DFT results

Within r²SCAN, DyNi4As3 (space group P4/mmm) is found to have a volume of 14.8 Å³/atom.

cubic Li-Pt-Al compound Li2PtAl (space group F-43m, cubic) was studied in r²SCAN, where its volume equals 13.6 Å³/atom. Experiment gives Li2PtAl (F-43m) a volume of 13.47 Å³/atom (diffraction).

tetragonal Na-Au-In compound NaAu4In2 (space group I4/mmm, tetragonal) was studied in r²SCAN, where its volume equals 20.4 Å³/atom.

Within r²SCAN, tetragonal La-Au-Zn compound LaAu4Zn2 (space group I4/mmm, tetragonal) is found to have a volume of 19.0 Å³/atom.